Calculated properties

With r2SCAN+D4, we obtain for the neutral nitrogen vacancy (V_N) (next to 3 Al and 1 In) in ordered In0.2Al0.8N in Imm2 (50-atom simulation cell) a theoretical largest energy gap near the Fermi level of 2.233 eV and a theoretical occupied-unoccupied gap of 0.671 eV. In the lab, In0.2Al0.8N (alloy, P63mc) shows a band gap of 4.44 eV (film, in the basal plane, 300 K, spectroscopic ellipsometry).

Calculations on titanium on the vanadium site (Ti_V) in scandium vanadium oxide (ScVO4) in Cmcm (site fraction 1/6) with DFT-HSE06 yield a theoretical largest energy gap near the Fermi level of 3.600 eV, a theoretical occupied-unoccupied gap of 0.470 eV, a total magnetization of the cell of 1 μ_B and a largest on-site spin moment of 0.385 μ_B. As measured, undoped ScVO4 (I41/amd) has an optical gap of 3.49 eV (77 K, lowest band of the luminescence excitation spectrum).

Calculations on lutetium on the calcium site (Lu_Ca) in calcium bismuth selenide (Ca2Bi2Se5) in P-3m1 (site fraction 1/8) with HSE06+D3(BJ) yield a theoretical largest energy gap near the Fermi level of 1.060 eV and a theoretical occupied-unoccupied gap of 0.000 eV.

Calculations on Na substituting for Rb (8-fold site) in Rb4CdCl6 in R-3c (1 in 16) with DFT-HSE06 yield a theoretical largest energy gap near the Fermi level of 5.269 eV and a theoretical occupied-unoccupied gap of 5.269 eV.